tetragonal LuAg₂ (space group #139) by DFT-LDA → N(E) within ~0.2 eV of EF 0.361 states/eV per atom, average Fermi velocity 6.589 10⁵ m/s
vysotskite (palladium sulfide) (space group #84), P = 3 GPa by r²SCAN → calculated band gap Eg 0.2 eV; vs expt.: PdS (P42/m) at ambient pressure: band gap = 1.6 eV
trigonal GeBi₂Sb₂Te₇ (space group #156) by HSE06@PBE (remark: doubtful: the step to a band edge, which was taken from another method's bands, may not hold here) → calculated direct band gap 0.467 eV
monoclinic ZrNb₂MoN₄ (space group #10) by MACE-MPA-0 (machine-learned potential) → frequency of the lowest Γ-point optical mode (negative values denote imaginary frequencies) 20.29 cm-1
tetragonal LaYAl₂O₆ (space group #123), P = 1.5 GPa by BLYP → mean atomic volume 11 Å³/atom
Al2PAs (space group P3m1), +1.2% shear strain between [1-100] and [0001] by GGA-PBEsol (remark: doubtful) → CBM effective mass 0.32 m_e
tetragonal FePt₂Ni (space group #123), under uniaxial strain of -1% in the [001] direction by GGA-PBE → N(E) within ~0.2 eV of EF 0.768 states/eV per atom, average Fermi velocity 3.769 10⁵ m/s, spin polarisation near the Fermi level -53.56 %, maximum site-projected spin moment 3.114 μB
TiCoAl2 (space group R3m) by PET-OMat-S (machine-learned potential) (remark: without LO-TO splitting) → highest Γ-point phonon frequency 316 cm-1
trigonal GaAl₂N₃ (space group #156), under uniaxial strain of +1% in the [0001] direction by GGA-PBEsol → total energy per atom referenced to zero strain 1.289 meV atom⁻¹, uniaxial stress (tension positive) 3.935 GPa
hexagonal BaC₂ (barium carbide) (space group #191) by GGA-PBEsol → N(E) within ~0.2 eV of EF 0.242 states/eV per atom, average Fermi velocity 8.285 10⁵ m/s
hexagonal-diamond germanium (space group #194), biaxially strained by +1.5% in the (0001) plane by GFN1-xTB (tight binding) → total energy per atom referenced to zero strain 4.786 meV atom⁻¹, half-trace of the in-plane stress tensor (compression negative) 2.044 GPa
rhombohedral BaSrHf₂O₆ (space group #160) by GGA-PBEsol → frequency of the lowest Γ-point optical mode (negative values denote imaginary frequencies) -136.2 cm-1
cubic Fe₆InO₈ (space group #225) by PBE+U → maximum site-projected spin moment 3.700 μB
rhombohedral Ga₅As₄Sb (space group #160), under uniaxial strain of -1.2% in the [0001] direction by GGA-PBEsol → unit-cell edge length c 49.28 Å, ρ 5.402 g cm⁻³, average distance from each atom to its closest neighbor 2.453 Å, shortest bond length from Sb to its first coordination sphere 2.556 Å, maximum first-shell Sb–neighbour separation r_max 2.622 Å, strain averaged over the two transverse directions 0.242 %
nitratine (sodium nitrate) (space group #167) by r²SCAN → mean atomic volume 12 Å³/atom; vs expt.: volume = 12.28 Å³/atom (diffraction)
triclinic MnIrB₂P₂ (space group #1), P = 6 GPa by GGA-PBEsol (remark: doubtful: the cells may differ in a second way, such as a distortion that only some of them made, so their differences needn't come from the stated change) → maximum first-shell Ir–neighbour separation r_max 2.139 Å, (V − V0)/V0 -3.108 %
double perovskite barium nickel tungstate by GGA-PBEsol → maximum site-projected spin moment 1.591 μB; vs expt.: ordered moment = 2.3 μB (perovskite, for Ni, neutron diffraction)
BiAlPAs (space group P3m1) by LAK → mean atomic volume 29 Å³/atom
monoclinic Hf₂TiVO₈ (space group #8), under uniaxial strain of -2.25% in the [001] direction by GGA-PBEsol → net magnetic moment μ 0.1 μ_B/atom
cubic NbFeSb (niobium iron antimonide) (space group #216), uniaxial ε_[001] = +4.5%, ε⊥ = 0 by GW (G0W0 from PBEsol) → calculated direct band gap 0.776 eV
raspite-type lead tungstate, under uniaxial strain of +0.5% in the [100] direction by r²SCAN → calculated direct band gap 2.878 eV; vs expt.: unstrained PbWO4 (P21/c): optical gap = 3.75 eV (6 K, exciton band from reflectance with Kramers-Kronig analysis)
Ba2AlNbO6 (space group P4/mmm) by GGA-PBE → E_f -2.9 eV per atom
hexagonal CrTaS₄ (space group #187), P = 2 GPa by rev-vdW-DF2 → unit cell dimension a 3.172 Å, unit-cell edge length c 11.73 Å, ρ 5.867 g cm⁻³, average distance from each atom to its closest neighbor 2.381 Å, shortest bond length from Cr to its first coordination sphere 2.321 Å, maximum first-shell Cr–neighbour separation r_max 2.321 Å
monoclinic GeSi₂ (space group #12), under uniaxial strain of +1.2% in the [100] direction by GGA-PBEsol → frequency of the lowest Γ-point optical mode (negative values denote imaginary frequencies) 97.82 cm-1
half-Heusler ZrCoSb by GGA-PBE → E_f -0.8 eV per atom
cubic Ni₃Zn (space group #221) by r2SCAN+rVV10 → mean atomic volume 11 Å³/atom
orthorhombic TiHfO₄ (space group #65), in the SnHfO₄ lattice by PBE0 → calculated direct band gap 4.252 eV
tetragonal ScGaAl₂N₄ (space group #111) by SevenNet-l3i5 (machine-learned potential) → frequency of the lowest Γ-point optical mode (negative values denote imaginary frequencies) 181.7 cm-1
BiSb₃S₆, sheet, uniaxial ΔL/L0 = +2% along the in-plane direction orthogonal to a shortest lattice vector by GGA-PBE (remark: doubtful) → ionization potential 5.4 eV
monoclinic MgCd₂ZnO₄ (space group #8) by B3LYP → calculated direct band gap 2.277 eV
ilmenite-type manganese titanate by PW91 → net magnetic moment μ 0.0 μ_B/atom
monoclinic NbMoPt₂ (space group #6) by LAK → N(E) within ~0.2 eV of EF 0.798 states/eV per atom